DFT results

r²SCAN predicts that hexagonal Sc3IrGa3Ge2 (P-62m) has a heat of formation of -0.85 eV/atom.
the study of a defect (r2SCAN+rVV10, against HSE06's band edges) gives a H interstitial defect (H_i) in orthorhombic KLuSnO4 (Pmc21) a ΔHf of the defect at EF = E_VBM + Eg/2 in its most favorable growth limit of 0.34 eV.
r²SCAN gives NaBaBO3 (C2/m) a volume per atom of 13.5 Å³ per atom. When it is measured, the volume is 13.51 Å³/atom (diffraction).
r²SCAN predicts that trigonal CsZr2AsTe2 (P-3m1) has a volume per atom of 29.3 Å³ per atom.
r²SCAN predicts that cubic MgNi2 (Fd-3m) has a largest atomic magnetic moment of 0.33 μB, a saturation magnetic polarisation Js of 0.18 T, a magnitude of the spin polarisation of the Fermi-level density of states of 34 % and an energy of the lowest non-ferromagnetic order relative to the ferromagnetic state of 5 meV per magnetic atom.
VASP (HSE06 on PBE+U geometries) gives Ga17In19N36:Ba (10 nm thick) a transition level referenced to the VBM of 1.099 eV, an electron capture barrier of 0.000116 eV, a log10 of the SRH recombination lifetime of -9.80 s and a log10 of the internal quantum efficiency (IQE) at 10 A/cm² of -1.96 %.
r2SCAN+rVV10 predicts that CsCaPO4 (R3) has a volume per atom of 21.0 Å³ per atom.
r2SCAN+rVV10 predicts that tetragonal Tl2MoS4 (I-42m) has a heat of formation of -0.54 eV/atom.